1. Cu₄AgAs₃S₄ in Pm: GGA-PBE volume 20.1 Å³/atom
2. CdPt₂Ca in Fm3̄m: AM05 volume 18.2 Å³/atom
3. ZrTiCa₂O₆ in P4/mmm, at 4 GPa: GGA-PBEsol volume 12.3 Å³/atom
4. SnSi₂ in I4̄m2: r²SCAN volume 24.6 Å³/atom
5. nickel monoantimonide in Fm3̄m: PET-OMat-S (machine-learned potential) volume 18.2 Å³/atom [expt.: NiSb (P63/mmc): volume 17.22 Å³/atom (diffraction)]
6. hexagonal GaTe in P63/mmc: LDA volume 29.3 Å³/atom [expt.: GaTe (C2/m): volume 29.94 Å³/atom (diffraction)]
7. VFe2Sn in Fm-3m: SevenNet-0 (machine-learned potential) (remark: not the ground state) volume 13.4 Å³/atom [expt.: volume 13.23 Å³/atom (diffraction)]
8. TaNbN2 in P3m1: LDA volume 12.6 Å³/atom